MACE-MPA-0 (machine-learned potential) gives TaTi2HfSi4 (Pmmm, orthorhombic) a cell volume per atom of 15.6 Å3/atom.
rigid-ion Morse (force field) predicts that Ni3MgO4 (R-3m, rhombohedral) (at 1.5 GPa) has a cell volume per atom of 9.2 Å3/atom.
r²SCAN gives a freestanding sheet of WNbS4 (+0.8% biaxial strain in its plane) (remark: without LO-TO splitting) a highest optical phonon frequency at Γ of 395 cm-1.
GGA-PBE predicts that CsCl-type iron monoaluminide (-1.2% biaxial strain in the (001) plane) has a lowest q = 0 optical phonon frequency ν_opt (minus sign if imaginary) of 351.1 cm-1.
GGA-PBEsol gives Ru2PbSrO6 (Amm2, orthorhombic) a formation energy per atom of -1.45 eV per atom.
HSE03 gives GeSi3 (R3m) (-2% biaxial strain in the (0001) plane) a theoretical band-gap energy of 0.73 eV.
As measured, AlN (P63mc) has a volume of 10.43 Å³/atom (diffraction). LDA predicts that wurtzite AlN (P63mc) has a cell volume per atom of 10.2 Å3/atom.
optB88-vdW gives Cu4Ag2Ni (I4mm, tetragonal) (-4.5% biaxial strain in the (001) plane) a theoretical band-gap energy of 0.00 eV.
MACE-MPA-0 (machine-learned potential) predicts that AlB2-type ScB2 (P6/mmm) (-1.5% uniaxial strain along [1-100], other dimensions held) has a lowest q = 0 optical phonon frequency ν_opt (minus sign if imaginary) of 376.0 cm-1.
GGA-PBE gives Mn2Ca2N (P4/mmm, tetragonal) (+1% biaxial strain in the (001) plane, other dimensions held) a magnetic moment of 0.00 Bohr magnetons per atom.
GGA-PBEsol predicts that ordered In0.75Ga0.25As (Pmm2, orthorhombic) has a longest Ga–neighbour distance in the first coordination sphere of 2.509 Å.
PET-MAD-S 1.6 (machine-learned potential) gives Nb4AsP3 (Cm) (-0.8% biaxial strain in the (100) plane) an E_strain of 1.858 meV per atom and an average in-plane stress (σ_xx + σ_yy)/2 (tensile > 0) of -2.365 GPa.
GGA-PBEsol gives CdZn3Se4 (Pm) a cell volume per atom of 23.8 Å3/atom.
r2SCAN+rVV10 gives ordered Sn0.5Ge0.5S2 (P-3m1, trigonal) a mass density of 4.134 g cm⁻³, a mean nearest-neighbour distance of 2.493 Å, a lattice parameter a of 3.538 Å, a unit-cell edge length c of 11.84 Å and a mean distance d_avg of the 3 nearest atoms from the S site of 2.493 Å.
Measurements on MnFe2O4 (Fd-3m) find a saturation moment per atom of 0.714 μB (spinel). r²SCAN gives MnFe2O4 (manganese ferrite) (Fd-3m, cubic) a magnetic moment of 1.59 Bohr magnetons per atom.
rev-vdW-DF2 gives Al3Fe (Pm-3m) (-3.6% biaxial strain in the (110) plane, other dimensions held) (remark: doubtful) a theoretical band-gap energy of 0.00 eV.
GGA-PBE predicts that AgInO (Cmme, orthorhombic) has a mass density of 6.380 g cm⁻³, a mean nearest-neighbour distance of 2.165 Å, a lattice parameter a of 6.422 Å, a unit-cell edge length b of 8.469 Å, a unit-cell edge length c of 4.569 Å and a mean distance d_avg of the 2 nearest atoms from the Ag site of 2.088 Å.
GGA-PBEsol predicts that HfCd2 (P63/mmc) has a lattice parameter a of 5.594 Å, a unit-cell edge length c of 8.921 Å, a mass density of 11.08 g cm⁻³, a mean nearest-neighbour distance of 2.887 Å, a min. Cd–1NN distance of 2.699 Å and a longest Cd–neighbour distance in the first coordination sphere of 3.244 Å.
GGA-PBE gives In2GaAl3P6 (P-4m2) (-2% biaxial strain in the (110) plane) a theoretical minimum direct energy gap of 1.491 eV.
Experiment gives unstrained BeBr2 (Ibam) a volume of 26.77 Å³/atom (diffraction). PBE+D3(BJ) predicts that alpha-beryllium bromide (-2.4% uniaxial strain along [001]) has a cell volume per atom of 26.0 Å3/atom.
LDA gives WSbI (P-6m2) a formation energy per atom of 0.36 eV per atom.
Experiment gives GeO2 (rutile, P42/mnm) a band gap of 4.68 eV (10 K, optical absorption). rVV10 gives β-cristobalite-type germanium dioxide (I-42d, tetragonal) a theoretical minimum direct energy gap of 3.541 eV.
GGA-PBEsol gives Ba3GeSe4 (P4/mmm, tetragonal) (on the lattice of Pb3GeSe4) an electron effective mass m* of 0.30 m_e.
HSE06@PBE gives In3AlO6 (R3) (+1.5% biaxial strain in the (11-20) plane) a theoretical minimum direct energy gap of 3.255 eV.
Measurements on Cu2O (Pn-3m) find a highest zone-centre phonon of 605 cm⁻¹ (cuprite, single crystal, infrared reflectance with Kramers-Kronig transformation). MACE-MPA-0 (machine-learned potential) predicts that Cu2O (Pn-3m) (remark: without LO-TO splitting) has a highest optical phonon frequency at Γ of 596 cm-1.
GGA-PBE predicts that Sn2S2SeTe (P3m1, trigonal) has a density of states N(E) averaged over approximately E_F ± 0.2 eV of 0.264 states/eV per atom.
r²SCAN gives NiPtFeMn (P3m1, trigonal) a magnetic moment of 1.81 Bohr magnetons per atom.
rev-vdW-DF2 gives Pb2CdMgO4 (P4mm, tetragonal) (remark: doubtful) a direction-averaged hole mass m_h (harmonic mean) of 0.935 m_e.
GGA-PBEsol predicts that Ge3SSe2 (P-3m1, trigonal) has a mass density of 5.466 g cm⁻³, a mean nearest-neighbour distance of 2.731 Å, a lattice parameter a of 3.883 Å, a unit-cell edge length c of 9.488 Å and a mean distance d_avg of the 6 nearest atoms from the Ge site of 2.744 Å.
GGA-PBEsol gives HfSiO4 (hafnium silicate) (P-6m2, hexagonal) (-4.5% biaxial strain in the (0001) plane, other dimensions held) an electron effective mass m* of 0.68 m_e.
HSE06@PBE gives NbPbCaLiO6 (F-43m, cubic) a theoretical minimum direct energy gap of 3.872 eV.
optB86b-vdW gives Sn6SiC5 (Cm, monoclinic) a density of states N(E) averaged over approximately E_F ± 0.4 eV of 0.257 states/eV per atom.